## Ni₇Ru (Fm-3m), interstitial He
r²SCAN results
remark: in a cell of 16 atoms
single-atom helium binding energy in the host: -4.35 eV
excess volume of the cell with one added He atom over the pristine cell: 8.3 Å3

## Y₆CoBi₂ (Imm2)
r²SCAN+rVV10 results
K0: 59 GPa

## (112) ThAl₁₂ surface (I4/mmm)
r²SCAN results
surface formation energy: 1.1 J/m^2

## FeCo₄Ni₄ (I4/mmm)
r²SCAN results
ρ: 9.04 g/cm³
formation energy with respect to competing phases: 53 meV atom⁻¹
energy of cohesion: 4.70 eV atom⁻¹
D(EF): 0.99 per eV per atom

## ZrPdSb (Pnma), compare: mixture
GGA-PBEsol results
volume calculated with the PBEsol functional: 19.20 Å³/atom
E_form at the PBEsol level: -0.806 eV atom⁻¹
expt.: volume = 19.17 Å³/atom (diffraction)

## CaZrGeO₅ (P-1)
r²SCAN results
hydrogenic donor ionization energy ED: 46.1 meV
orbit radius of a donor electron in the hydrogenic model: 9.8 angstrom
total (electronic + ionic) dielectric constant ε0 for screening of a point charge: 15.7

## ordered Ba₀.₇₅Sr₀.₂₅Ag (Pm)
r²SCAN results
calculated energy gap: 0.0 eV

## Y6SbO12 (R-3)
r²SCAN results
magnetic moment: 0.1 μB/atom

## CaLaNi₂Pb₂ (P-3m1)
r²SCAN results
remark: the magnetic order is undecided
maximum on-site magnetic moment: 0.19 μ_B
magnetic polarization J: 0.00 T
absolute value of the spin polarization at EF: 0.00 %
energy by which FM order is favored over the best competing order: -4 meV per magnetic atom

## Ag₃Sn₂ (Cmce)
r²SCAN+rVV10 results
ρ: 8.81 g/cm³
formation energy with respect to competing phases: 134 meV atom⁻¹
energy of cohesion: 3.15 eV atom⁻¹
D(EF): 0.34 per eV per atom

## YCoIn5 (P4/mmm), (112) surface
RPBE results
ΔE_H (RPBE): -0.33 eV
energy of adsorption of OH (GGA-RPBE): -0.97 eV
difference in adsorption energy (H minus OH) calculated with the RPBE functional: 0.64 eV

## Sc₃IrO (Cmcm)
r²SCAN results
ρ: 7.07 g/cm³
formation energy with respect to competing phases: 40 meV atom⁻¹
energy of cohesion: 6.19 eV atom⁻¹
D(EF): 0.68 per eV per atom

## actinium oxide (Ia-3)
r²SCAN results
ρ: 8.09 g/cm³
formation energy with respect to competing phases: 13 meV atom⁻¹
energy of cohesion: 6.69 eV atom⁻¹
expt.: Ac2O3 (hexagonal La2O3 type, P-3m1): density = 9.19 g/cm³ (X-ray diffraction)

## Th₂ReAl₃ (P6₃/mmc)
r²SCAN+rVV10 results
G: 65 GPa
E: 164 GPa

## (0001) α-bismuth selenide surface
band alignment in G0W0 (on r²SCAN's bands) results
IP (G0W0): 6.31 eV
depth of the G0W0 conduction band minimum below the vacuum level at the most stable surface: 5.40 eV

## InNb2S4 (Imm2)
r²SCAN+rVV10 results
calculated energy gap: 0.0 eV

## Cu2BeSnTe4 (I-42m)
HSE06 results
calculated energy gap: 0.3 eV

## Heusler Ni₂MnSb
r²SCAN results
G: 29 GPa
E: 82 GPa

## TaV₃C₂ (Imma)
r²SCAN+rVV10 results
magnetic moment: 0.0 μB/atom

## wurtzite-stannite Cu₂CdSiSe₄, interstitial F
the study of a defect in HSE06 (with r²SCAN's lattice and size correction) results
depth of the defect donor level from the conduction band edge (HSE06 hybrid functional): 1.38 eV
defect acceptor ionization energy EA − EV calculated with HSE06: 0.24 eV
ionisation energy of the defect's deepest level with respect to the nearer band edge (HSE06): 0.24 eV

## Ti₂Ta₃Mo₄ (I4/mmm)
r²SCAN results
G: 57 GPa
E: 156 GPa

## (331) Y₂AgTl surface (Fm-3m)
r²SCAN results
surface formation energy: 1.1 J/m^2

## Fe₅Al₆ (I4/mmm)
BEEF-vdW results
maximum on-site magnetic moment: 1.65 μ_B
magnetic polarization J: 0.00 T
absolute value of the spin polarization at EF: 0.00 %
energy by which FM order is favored over the best competing order: -27 meV per magnetic atom

## ZnGa2S4 (P-42m), neutral S vacancy, S-rich
r²SCAN results
formation energy: 3.0 eV

## BaSn₃S₄ (Pm)
G0W0 with spin-orbit coupling results
calculated energy gap: 1.4 eV

## Mg₄CuIn₃ (P4/mmm)
r²SCAN results
V/N: 21 Å³/atom

## (10-12) NiAs-type nickel antimonide surface, no spin
r²SCAN results
WF: 4.8 eV

## Ga16Al16As31N (Fmm2)
r²SCANh results
V/N: 22 Å³/atom

## Ba₇GeTa₃₂O₈₈ (P312)
HSE06 results
calculated energy gap: 4.2 eV

## Sc₃ZrO (Cm)
r²SCAN+rVV10 results
ρ: 4.23 g/cm³
formation energy with respect to competing phases: 36 meV atom⁻¹
energy of cohesion: 5.58 eV atom⁻¹
D(EF): 0.59 per eV per atom

## (10-11) ordered Mg₀.₂Zn₀.₈S surface (P3m1)
r²SCAN results
remark: may be polar
surface formation energy: 0.6 J/m^2

## Cd3ZnS4 (I-42m)
r²SCAN results
r2SCAN high-frequency relative permittivity: 5.50